First-principles data

Zn3Sb2 (space group Pn-3m, #224) by PBE => atomic volume 26.1 A^3/atom
3R-MoSSe (space group R3m), -2% uniaxial strain along [11-20] by PBE+D3(BJ) => atomic volume 18.1 A^3/atom
BaAlGaO3F2 (space group P-62c) by SevenNet-0 (machine-learned potential) => atomic volume 13.7 A^3/atom
ScV6GaGe5 (space group P-6m2) by PBE => atomic volume 15.4 A^3/atom
Gd2NiIn10 (space group I4/mmm) by PBE+U => atomic volume 26.9 A^3/atom
Ga4TeSeS2 (space group P3m1), +0.5% biaxial strain in the (0001) plane by LDA => atomic volume 23.6 A^3/atom
ZnCa3O4 (space group R-3m, #166) by MACE-MPA-0 (machine-learned potential) => atomic volume 13.0 A^3/atom
AlInPSb (space group Pmm2, #25), (001) plane strained biaxially by +2% by r2SCAN => atomic volume 27.8 A^3/atom
PtTiSe4 (space group P2/m, #10) by rev-vdW-DF2 => atomic volume 21.7 A^3/atom
HgBr (space group I4/mmm, #139), [100] axis strained uniaxially by +1.6% by rev-vdW-DF2 => atomic volume 30.6 A^3/atom; vs experiment: unstrained HgBr (I4/mmm): volume = 30.00 Å³/atom (diffraction)
thortveitite-type Cd2As2O7 (space group C2/m), -1.2% uniaxial strain along [001] by MACE-MPA-0 (machine-learned potential) => atomic volume 14.5 A^3/atom; vs experiment: unstrained Cd2As2O7 (C2/m): volume = 13.55 Å³/atom (293 K, diffraction)
ZrCrN2 (space group P-3m1) by PBEsol (remark: not the ground state) => atomic volume 10.4 A^3/atom
Mo7WN8 (space group P3m1, #156), (0001) plane strained biaxially by -4.5% by revTPSS => atomic volume 9.5 A^3/atom
KMgLaWO6 (space group F-43m) by PET-OMAD-S+D3(BJ) (machine-learned potential) => atomic volume 12.2 A^3/atom
Ni2LaBO6 (space group R32, #155) by MACE-MPA-0 (machine-learned potential) (remark: doubtful: it relaxed to a cell whose proportions differ from the given one's by over 8%) => atomic volume 11.1 A^3/atom
Ti3Ba4O10 (space group Cmce, #64), [010] axis strained uniaxially by -2.4% by MACE-MPA-0 (machine-learned potential) => atomic volume 14.1 A^3/atom
InPd2Sb (space group Pmma, #51) by PBE => atomic volume 19.6 A^3/atom
Pd2LaSi (space group R-3m, #166) by PET-OMat-S (machine-learned potential) => atomic volume 20.4 A^3/atom
CaBaSi4 (space group P2/m, #10), [010] axis strained uniaxially by +2% by PET-OMAD-S (machine-learned potential) => atomic volume 22.9 A^3/atom
WSTe (space group P-3m1, #164), ordered, space group P-3m1, 15% unlike pairs by SevenNet-l3i5+D3(BJ) (machine-learned potential) => atomic volume 20.5 A^3/atom
Zn2AuHf3 (space group P-3m1, #164) by SevenNet-l3i5 (machine-learned potential) => atomic volume 18.9 A^3/atom
Ga6N5P (space group P3m1, #156) by PBEsol => atomic volume 12.6 A^3/atom
4H-SiC (space group P63mc), -1% biaxial strain in the (10-10) plane by Vashishta (force field) => atomic volume 10.2 A^3/atom; vs experiment: unstrained SiC (27-layer polytype, R3m): volume = 10.34 Å³/atom (diffraction)
cubic Li3Sb by revPBE+D3(BJ) => atomic volume 15.6 A^3/atom; vs experiment: volume = 17.75 Å³/atom (diffraction)
Al6CuAg (space group P-6m2, #187), at 2.5 gigapascals by WC => atomic volume 16.3 A^3/atom
wurtzite GaN (space group P63mc), +2% uniaxial strain along [1-100] by GFN1-xTB (tight binding) => atomic volume 13.1 A^3/atom; vs experiment: unstrained GaN (P63mc): volume = 11.52 Å³/atom (diffraction)
Sn2Pb3S2Se3 (space group R3m, #160), (001) plane strained biaxially by +1.5% by PBEsol => atomic volume 26.8 A^3/atom
R8 Si (space group R-3, #148) by MACE-MPA-0 (machine-learned potential) (remark: doubtful: this method may have relaxed the cell to another structure than the given one) => atomic volume 18.4 A^3/atom; vs experiment: Si (Fd-3m): volume = 20.02 Å³/atom (298 K, diffraction)
VN (space group P63mc) by PBEsol => atomic volume 10.5 A^3/atom; vs experiment: VN (Fm-3m): volume = 8.77 Å³/atom (diffraction)
LaLuAl2O6 (space group Pmma), Pmma order with 67% unlike pairs by MACE-MPA-0 (machine-learned potential) => atomic volume 10.6 A^3/atom
HgSiSb2 (space group R3m), at 3 GPa by PBE => atomic volume 30.3 A^3/atom
W3MoS8 (space group R3m, #160), (0001) plane strained biaxially by -2.25% by SevenNet-l3i5+D3(BJ) (machine-learned potential) => atomic volume 16.7 A^3/atom